Computed values

NbHfSTe₃ in P3m1, #156 was studied in DFT-LDA (remark: doubtful: it includes the strain energy of another functional's geometry), where its formation energy per atom equals -0.76 eV/atom.

Within HSE03, B₂NP in R3m, #160 (-2% (0001) biaxial strain) is found to have a calculated smallest direct gap of 2.008 eV.

Within PBE+D3(BJ), ordered Ge₀.₅Si₀.₅N in R3m, #160 (+1% (0001) biaxial strain) is found to have a (0001) out-of-plane strain of -0.046 %.

LiAgSe in F4̄3m, #216 (with the lattice vectors of LiAgS) was studied in PBE+D3(BJ), where its bulk modulus B0 equals 94 GPa.

ErNi10Si2 in P4/nmm was studied in DFT (PBE), where its formation energy per atom equals -0.45 eV/atom.

Within rigid-ion Morse (force field), MgZn₂O₃ in P6₃mc, #186 (+2.4% uniaxial deformation along [11̄00], cell otherwise fixed) is found to have an E(ε) − E(0) of 4.082 meV per atom and a uniaxial stress (+ tensile, − compressive) of 4.574 GPa.

Within HSE06@PBE, Al4PAs2Sb in Pm (-0.75% biaxial strain in the (010) plane) is found to have a calculated smallest direct gap of 1.548 eV.

Within mBJ, w-BN in P63mc is found to have a calculated energy band gap of 6.69 eV. In experiments on BN (hexagonal, P63/mmc), the band gap is 5.9 eV (direct).

wurtzite MgTe in P63mc was studied in DFT (PBE), where its min. optical phonon freq. at Γ (imag. as negative) equals 39.32 1/cm, its mean clamped-ion dielectric constant equals 5.481, its direction-averaged n(0) equals 2.341 and its birefringence (ne − no) equals 0.024.

Within GLLB-SC, HfSiC₂ in P3m1, #156 (-3% (0001) biaxial strain) is found to have a calculated smallest direct gap of 1.633 eV.

Within DFT (PBEsol), ordered Cd₀.₇₅Hg₀.₂₅S₀.₅Se₀.₅ in Pmm2, #25 (+0.75% (100) biaxial strain) is found to have a lattice parameter a of 4.189 angstrom, a length of lattice vector b of 4.255 angstrom, a unit-cell parameter c of 11.98 angstrom, a volumetric mass density of 5.908 g/cm^3, a ⟨dNN⟩ of 2.573 angstrom and a shortest Hg–neighbor distance in the first coordination shell of 2.569 angstrom.

zinc germanium nitride (ZnGeN₂) in P6̄m2, #187 was studied in DFT-LDA, where its formation energy per atom equals 0.46 eV/atom.

D022-TiGa₃ in I4/mmm, #139 was studied in DFT (PBEsol), where its formation energy per atom equals -0.44 eV/atom.

PbSnP₂ in R3m, #160 was studied in PET-MAD-S 1.6+D3(BJ) (machine-learned potential) (remark: without LO-TO splitting), where its highest-frequency Γ mode without LO–TO splitting equals 372 1/cm.

Ca2HfRuO6 in C2/m was studied in DFT (PBE), where its volume equals 12.4 Å3/atom.

Within DFT (PBEsol), CoNiCuAl3 in Pm (-0.75% biaxial strain in the (010) plane) is found to have a calculated energy band gap of 0.00 eV.

aluminum nitride (AlN) in F4̄3m, #216 was studied in B3PW91, where its calculated energy band gap equals 5.02 eV. Experiment gives it a band gap of 5.34 eV (zinc blende, indirect).

Cd2MgS3 in P3m1 was studied in DFT (PBEsol), where its volume equals 24.0 Å3/atom.

A 2D sheet of NbSeTe (isotropic in-plane strain of +2%) was studied in MACE-MPA-0 (machine-learned potential), where its E(ε) − E(0) equals 8.548 meV per atom and its average in-plane stress (tensile positive) equals 1.790 N/m.

Pd₃Au in Pm3̄m, #221 (with the lattice vectors of Ag₃Au) was studied in DFT (PBEsol), where its DOS within ~0.2 eV of EF equals 1.454 states/eV per atom.

A 2D sheet of MgSnBr₆ was studied in r2SCAN meta-GGA, where its ionisation energy equals 7.70 eV.

Within DFT (PBE), β-AlGaO₃ is found to have a volume of 9.7 Å3/atom.

Within PET-OMat-S (machine-learned potential), Hg₃Se₂Te in P3m1, #156 is found to have a bulk modulus B0 of 37 GPa.

Within DFT (PBEsol), aluminum antimonate (AlSbO₄) in P3₂21, #154 is found to have a formation energy per atom of -1.93 eV/atom.

Within HSE06@PBE, wurtzite beryllium telluride (-2.25% (0001) biaxial strain) is found to have a calculated smallest direct gap of 3.832 eV. Measurements on unstrained BeTe (F-43m) find a smallest direct gap of 4.1 eV (298 K).

Within PBE+U, CaCoF₄ in C2/c, #15 is found to have a volume of 12.9 Å3/atom.

MoGeSi in P4/mmm, #123 was studied in SevenNet-l3i5 (machine-learned potential), where its formation energy per atom equals -0.28 eV/atom.

NiPd in P3̄m1, #164 was studied in EAM (force field), where its volume equals 13.2 Å3/atom.

CoFe in Cmmm, #65 (ε_[100] = +3%, uniaxial) was studied in MEAM (force field), where its volume equals 11.5 Å3/atom. As measured, unstrained CoFe (Pm-3m) has a volume of 11.66 Å³/atom (diffraction).

ordered Ga₀.₇₅Al₀.₂₅P in Cm, #8 was studied in DFT (PBE), where its electron band mass equals 0.19 mₑ.

A sheet of Bi2InSbTe6 (+1% biaxial strain in its plane) was studied in DFT (PBE) (remark: doubtful), where its ionisation energy equals 5.20 eV.

Within DFT (PBE), BaCu2PCl in I4mm is found to have a min. optical phonon freq. at Γ (imag. as negative) of 10.26 1/cm.